| Formula | Symmetry | Case | Method | Remark | Result | measured |
|---|---|---|---|---|---|---|
| Al$_{2}$SbBi(110) surface | I$\bar{4}$2d | film thickness 13.3 Å | sX-LDA | - | computed smallest direct gap 1.229 eV | - |
| Al$_{5}$P$_{2}$As$_{2}$Sb(010) surface | Cm | film thickness 4.0 Å | BEEF-vdW | - | computed smallest direct gap 2.190 eV | - |
| MgPb2S2Se | P-3m1 | - | HISS | - | computed smallest direct gap 1.550 eV; hole mass (harmonic mean over directions) 0.243 m_e | - |
| CdZn$_{3}$Te$_{4}$(11$\bar{2}$0) surface | R3m | film thickness 4.4 Å | HSE | - | computed smallest direct gap 3.068 eV | - |
| YIrO$_{4}$(001) surface | P2$_{1}$/c | film thickness 7.2 Å | SCAN+rVV10 | - | computed smallest direct gap 0.183 eV | - |
| Na$_{2}$ThAs$_{2}$(10$\bar{1}$1) surface | P$\bar{3}$m1 | film thickness 6.9 Å | HISS | - | computed smallest direct gap 1.003 eV | - |
| Sc$_{2}$InN$_{3}$(010) surface | C2/c | film thickness 14.4 Å | HSE | - | computed smallest direct gap 1.419 eV | - |
| TiSn$_{2}$S$_{2}$Se$_{4}$ | C2/m | 2D slab, layer number N = 1 | HISS | - | computed smallest direct gap 1.539 eV | - |
| Ga$_{5}$AlP$_{4}$As$_{2}$ | Cm | - | optB88-vdW | - | computed smallest direct gap 1.304 eV | - |
| MgHg2Zn2Te5 | Imm2 | (100) surface, 4.4 Å film | HSE | - | computed smallest direct gap 2.261 eV | - |
| Ag$_{2}$HgGeSSe$_{3}$ | Cm | - | HISS | - | computed smallest direct gap 1.071 eV | - |
| BiSeBr | P3m1 | 2D slab, layer number N = 1 | HSE06+D3 | - | computed smallest direct gap 2.619 eV; hole mass (harmonic mean over directions) 0.869 m_e | BiSeBr (Pnma): smallest direct gap 1.54 eV (film, room-temperature photoluminescence peak) |
| Hf$_{2}$TiO$_{6}$(001) surface | P4$_{2}$/mnm | film thickness 9.4 Å | HSE | - | computed smallest direct gap 4.498 eV | - |
| BeAg2SnS4 | I-42m | (100) facet, 5.2 Å thick film | HISS | - | computed smallest direct gap 1.877 eV | - |
| SSb4SeTe4 | Cm | 2D form, 2L | HSE06@PBE | - | computed smallest direct gap 0.688 eV | - |
| Cs$_{2}$CaCdI$_{6}$ | - | slab model of the (10$\bar{1}$0) surface, ~7 Å thick, outermost I replaced by Cl | HISS | - | computed smallest direct gap 4.391 eV | - |
| Ca$_{2}$Zn$_{2}$SiGe(11$\bar{2}$0) surface | P$\bar{6}$m2 | film thickness 8.4 Å | HSE | - | computed smallest direct gap 0.710 eV | - |
| Pb$_{2}$Sn$_{2}$S$_{3}$Te(100) surface | P$\bar{1}$ | film thickness 6.9 Å | HISS | doubtful: the cells may differ in a second way, such as a distortion that only some of them made, so their differences needn't come from the stated change | computed smallest direct gap 0.307 eV | - |
| SrTeO$_{4}$ | - | slab model of the (100) surface, ≈8-Å-thick layer | r²SCAN | - | computed smallest direct gap 2.000 eV | - |
| CaBiS$_{2}$Br(010) surface | C2/m | film thickness 4.0 Å | HSE | - | computed smallest direct gap 3.464 eV | - |
| KScTi2O6 | C2/c | (001) surface, 11.7 Å film | r2SCAN+D3(BJ)-ATM | - | computed smallest direct gap 4.022 eV | - |
| Mg$_{2}$C$_{3}$(100) surface | C2/m | film thickness 18.6 Å | mBEEF | - | computed smallest direct gap 1.574 eV | - |
| BeZn$_{3}$SeTe$_{3}$(010) surface | Cm | film thickness 8.3 Å | vdW-DF3-opt1 | - | computed smallest direct gap 1.892 eV | - |
| KNaCdSnS$_{4}$(100) surface | I$\bar{4}$ | film thickness 7.0 Å | HSE | - | computed smallest direct gap 3.110 eV | - |